We ran r²SCAN+D4 on NaAgZnSiTe4 (I-4) and found that its one-third of the trace of the high-frequency dielectric tensor is 7.196 and its polarization-averaged long-wavelength refractive index is 2.683.
We ran r²SCAN+rVV10 on Sb2S2Se (R-3m) (-1.5% biaxial strain in the (0001) plane) and found that its volume is 24.9 Å3/atom.
We ran DD-RSH-CAM on Al6P5As (C222) (at 3 GPa) and found that its computed minimum direct band gap is 2.244 eV.
We ran r2SCAN on Rb3Ag2I5 (Immm) and found that its volume is 39.9 Å3/atom.
We ran SevenNet-0 (machine-learned potential) on Cd4Mg2Se5Te (P3m1) (at 0.5 GPa) and found that its minimum optical phonon frequency ω_min at the Γ point (imaginary modes negative) is 20.91 1/cm.
When tetragonal diplatinum silicide (+2% uniaxial strain along [001], other dimensions held) is calculated with AM05, the mean density of states in a window of roughly ±0.2 eV centred on E_F is 0.244 states/eV per atom, the mean magnitude of the group velocity on the Fermi surface is 10.84 10⁵ m/s, the E_strained − E_unstrained is 5.387 meV/atom and the uniaxial stress (+ tensile, − compressive) is 5.630 GPa.
When RbCaCO3F (P-6m2) (on the lattice of RbSrCO3F) is calculated with r²SCAN+D3(BJ), the computed bandgap is 4.69 eV.
We ran PBEsol on Rb2InBiI6 (R3) (at 1 GPa) (remark: without LO-TO splitting) and found that its highest Γ-point phonon frequency is 117 1/cm.
When Sr2InRh3O8 (R3m) is calculated with SevenNet-l3i5 (machine-learned potential), the elastic stiffness constant C11 is 163.6 GPa, the elastic stiffness constant C12 is 113.2 GPa, the elastic stiffness constant C13 is 58.77 GPa, the elastic stiffness constant C33 is 145.6 GPa and the elastic stiffness constant C44 is -3.31 GPa.
When ScGa2Al2N5 (R3m) (-0.5% biaxial strain in the (0001) plane) is calculated with PBEsol, the E_strained − E_unstrained is 0.731 meV/atom and the average in-plane normal stress (+ tensile, − compressive) is -2.042 GPa.
When orthorhombic lanthanum tantalate is calculated with SG4, the volume is 13.5 Å3/atom. In the lab, it shows a volume of 13.72 Å³/atom (diffraction).
We ran HSE06 on ZnPb2S3 (Immm) and found that its effective mass of electrons is 0.25 m0.
We ran LDA on SrIrRhSe6 (P312) and found that its computed bandgap is 0.00 eV.
When CaScAg2Pb2 (P-3m1) is calculated with PET-OMat-S (machine-learned potential), the Voigt–Reuss–Hill shear modulus is 19.95 GPa, the isotropic Young's modulus in the Voigt–Reuss–Hill (VRH) scheme is 52.36 GPa, the elastic stiffness constant C11 is 100.9 GPa, the elastic stiffness constant C12 is 43.45 GPa, the elastic stiffness constant C13 is 28.81 GPa and the elastic stiffness constant C33 is 49.07 GPa.
When MgCu2SiS2Se2 (Fmm2) is calculated with PBEsol, the computed bandgap is 1.21 eV.
When BaPtSe6 (P-1) is calculated with MS0, the effective mass of electrons is 0.53 m0.
When CuCNSe (R3m) is calculated with HSE06, the computed bandgap is 3.14 eV.
We ran mBEEF on ZrTa2MoSi2 (Cm) and found that its mean density of states in a window of roughly ±0.2 eV centred on E_F is 0.577 states/eV per atom.
When calcium indate (Fd-3m) (-3.6% biaxial strain in the (001) plane) is calculated with HSE06, the calculated density is 5.718 g/cm3, the average nearest-neighbour interatomic distance is 2.170 Å, the minimum first-shell coordination distance d_min of Ca is 2.217 Å, the distance from calcium to the furthest atom in its first coordination sphere is 2.217 Å and the out-of-plane strain normal to (001) is 4.791 %.
We ran rVV10 on YSBr (Pmmn) and found that its minimum optical phonon frequency ω_min at the Γ point (imaginary modes negative) is 47.30 1/cm.
When manganese (R-3m) (at 15 GPa) is calculated with HSE06, the volume is 9.7 Å3/atom. As measured, Mn (I-43m) at ambient pressure has a volume of 12.21 Å³/atom (298 K, diffraction).
We ran r2SCAN on Zr6Ti4CuAg (I4/mmm) and found that its minimum optical phonon frequency ω_min at the Γ point (imaginary modes negative) is 75.90 1/cm.
When WPtRh (P4/nmm) (on the lattice of WPtCu) is calculated with HSE06, the minimum optical phonon frequency ω_min at the Γ point (imaginary modes negative) is 45.38 1/cm.
When HfGeSi2O8 (Immm) is calculated with MS2, the ΔE_f is -2.65 eV/atom.